{"formula": "PtCoW2", "sg": "Pmmm, orthorhombic", "xc": "r2SCAN-L", "calculated band gap [eV]": 0.00}
{"formula": "Ni2PdPt2Fe3", "sg": "Pmmm, orthorhombic", "xc": "PBEsol+DMFT", "calculated band gap [eV]": 0.00}
{"formula": "Sn2Pb4Se5Te", "sg": "P3m1, trigonal", "case": "at 8 GPa", "xc": "GGA-PBEsol", "calculated band gap [eV]": 0.00}
{"formula": "Ba2ZnBi2", "sg": "Cmc21", "case": "on the lattice of Ba2CdBi2", "xc": "r²SCAN", "remark": "doubtful: the gap is so narrow that the bands may be crossed or inverted", "calculated band gap [eV]": 0.13}
{"formula": "YPO4", "sg": "I41/amd", "xc": "GGA-PBEsol", "calculated band gap [eV]": 0.00, "experimental value": "optical gap 8.55 eV (powder, 7 K, exciton peak in VUV luminescence excitation spectrum)"}
{"formula": "rhombohedral NbLiO3", "sg": "R3c, rhombohedral", "case": "+6.75% shear strain between [0001] and [11-20]", "xc": "GLLB-SC", "calculated band gap [eV]": 6.09, "experimental value": "unstrained NbLiO3 (R3c): optical gap 3.8 eV (single crystal, onset of fundamental absorption, approximate)"}
{"formula": "Y6AsBi3Sb2", "sg": "C2, monoclinic", "case": "+1.5% uniaxial strain along [100]", "xc": "vdW-DF-C09", "calculated band gap [eV]": 0.00}
{"formula": "SnNiAuAg", "sg": "P3m1, trigonal", "case": "at 10 GPa", "xc": "r²SCAN", "calculated band gap [eV]": 0.00}